Q: What does DFT-r2SCAN give for Rb2PbSnF6 (P4/mmm)?
A: The harmonic mean of the directional hole effective masses is 0.304 m_0.

Q: What does PBE+U give for Co1 Li1 Nb1 O4 (P4_322, no. 95)?
A: The length of lattice vector a is 6.164 Å and the lattice parameter c is 8.481 Å.

Task: estimate the DFT-PBE result for Tb2MnCrC4 (Pmmn).
Answer: length of lattice vector a 3.428 Å, length of lattice vector b 9.579 Å and lattice parameter c 5.889 Å

Task: estimate the DFT-HSE06 result for Cs2SiSe3 (C2/m) (+5.4% shear strain between [001] and [010]).
Answer: theoretical electronic band gap 3.13 eV

Q: What does DFT (LDA) give for O5 Sn1 W1 (I4mm, no. 107)?
A: The theoretical electronic band gap is 2.11 eV.

Q: What does HSE06@PBE give for Ga2 La1 O6 Y1 (P4/mmm, no. 123) (at 9 GPa) (remark: doubtful: the pseudopotential, basis or grid may have caused an error)?
A: The theoretical electronic band gap is 4.87 eV.

Q: What does DFT-PBE give for Hf1 S8 Ti1 Zr2 (C222, no. 21) (under biaxial strain of +3% in the (100) plane, other dimensions fixed)?
A: The ⟨dNN⟩ is 2.502 Å, the min. Hf–1NN distance is 2.520 Å and the maximum first-shell Hf–neighbour separation r_max is 2.597 Å.

Task: estimate the HSE06@PBE result for an isolated sheet of BAs (boron arsenide).
Answer: electron affinity χ 3.92 eV

Q: What does DFT-r2SCAN give for Al1 Ga1 O6 Sc2 (P-6m2, no. 187)?
A: The theoretical Eg (direct) is 4.040 eV.

Task: estimate the PET-OMAD-S+D3(BJ) (machine-learned potential) result for Al1 Ga1 In2 O6 (Cm, no. 8) (-0.8% [010] uniaxial strain).
Answer: cell volume per atom 11.3 Å^3/atom

Task: estimate the DFT-PBE result for Pt2ZrGeN4 (Cm) (remark: doubtful: it includes the strain energy of another functional's geometry).
Answer: E_form 0.42 eV/atom

Q: What does DFT-PBE give for Ge3N4 (I-43d) (remark: doubtful)?
A: The harmonic mean of the directional hole effective masses is 1.566 m_0.

Task: estimate the PET-OMat-S (machine-learned potential) result for As2 Se3 V3 (P-62m, no. 189) (remark: not the ground state).
Answer: E_form -0.23 eV/atom

Q: What does DFT-r2SCAN give for RuAl2 (Fddd) (-2% uniaxial strain along [100])?
A: The lowest ω_opt(Γ) (< 0 if imaginary) is 142.0 cm^-1.

Q: What does BLYP give for wurtzite mercuric telluride (P6_3mc, no. 186) (+2.4% biaxial strain parallel to (11-20))?
A: The strain energy is 7.005 meV/atom and the mean in-plane stress σ∥ (positive = tensile) is 1.151 GPa.

Q: What does DFT-PBEsol give for Hf1 Si4 Ti3 (Pm, no. 6) (Pm-ordered, unlike-pair fraction 30%)?
A: The density of states within about 0.4 eV of the Fermi energy is 0.393 states/eV per atom.

Q: What does DFT (LDA) give for MnPS3 (manganese phosphorus trisulfide) (C2/m, no. 12)?
A: The CBM effective mass is 2.08 m_0.

Q: What does DFT-PBEsol give for Eu3 Ga1 (Fm-3m, no. 225)?
A: The cell volume per atom is 27.2 Å^3/atom.

Q: What does DFT-PBE give for B1 Ni6 Si2 (P-62m, no. 189)?
A: The cell volume per atom is 10.3 Å^3/atom.
When it is measured, the volume is 10.38 Å³/atom (diffraction).

Q: What does DFT-HSE06 give for Cu2 Fe1 Ge1 Se4 (I-42m, no. 121)?
A: The theoretical electronic band gap is 1.08 eV.

Q: What does PBE0@PBE give for Hf1 O6 Pb2 Sn1 (P4/mmm, no. 123) (at 20 GPa)?
A: The theoretical Eg (direct) is 4.305 eV.

Q: What does DFT-r2SCAN give for TaNbO5 (P2/m) (+1% biaxial strain in the (100) plane)?
A: The cell volume per atom is 12.5 Å^3/atom.

Q: What does SevenNet-0 (machine-learned potential) give for Ba3 Nb2 O12 Sr1 Zr2 (I4mm, no. 107)?
A: The E_form is -3.01 eV/atom.

Q: What does PW91 give for In3 O6 Sc1 (R3, no. 146) (remark: doubtful: it includes the strain energy of another functional's geometry)?
A: The E_form is -2.06 eV/atom.

Task: estimate the MS2 result for Mo2 W1 (P-3m1, no. 164).
Answer: density of states within about 0.2 eV of the Fermi energy 0.527 states/eV per atom and Fermi velocity averaged over the Fermi surface 7.814 10⁵ m/s

Task: estimate the LAK result for Pd (palladium).
Answer: density of states within about 0.2 eV of the Fermi energy 2.194 states/eV per atom and Fermi velocity averaged over the Fermi surface 2.591 10⁵ m/s

Q: What does revTPSS give for MgO (Fm-3m)?
A: The cell volume per atom is 9.4 Å^3/atom.
Experiment gives it a volume of 9.34 Å³/atom (diffraction).

Task: estimate the DFT (LDA) result for fcc cobalt (ferromagnetic).
Answer: density of states within about 0.4 eV of the Fermi energy 1.270 states/eV per atom, spin polarisation of the electronic states near the Fermi level -53.97 % and highest spin moment of any atom 1.646 μB
In the lab, Co (cubic close-packed (fcc), nanocrystalline, Fm-3m) shows an ordered moment of 1.8 μB (film, 21.6 nm, for Co, 300 K, SQUID magnetometry).

Task: estimate the DFT-PBE result for C1 Ge1 O4 (F-43m, no. 216).
Answer: E_form -0.92 eV/atom

Q: What does DFT-r2SCAN give for Hf1 N3 Zr2 (Cm, no. 8) (+2.4% [001] uniaxial strain)?
A: The length of lattice vector a is 12.16 Å, the length of lattice vector b is 3.160 Å, the lattice parameter c is 7.938 Å, the crystallographic density Dx is 9.265 g/cm3, the ⟨dNN⟩ is 2.261 Å and the min. N–1NN distance is 2.245 Å.

Task: estimate the MACE-MPA-0 (machine-learned potential) result for ZrGe2 (zirconium digermanide) (Cmcm, no. 63) (+1.2% [100] uniaxial strain).
Answer: cell volume per atom 18.3 Å^3/atom
Measurements on unstrained ZrGe2 (Cmcm) find a volume of 17.78 Å³/atom (diffraction).

Task: estimate the DFT-PBE result for Bi2RuScO6 (P4/mmm) (at 8 GPa).
Answer: length of lattice vector a 3.950 Å, lattice parameter c 7.986 Å, crystallographic density Dx 8.794 g/cm3, ⟨dNN⟩ 2.126 Å and average distance from the Sc site to its 6 nearest neighbors 1.997 Å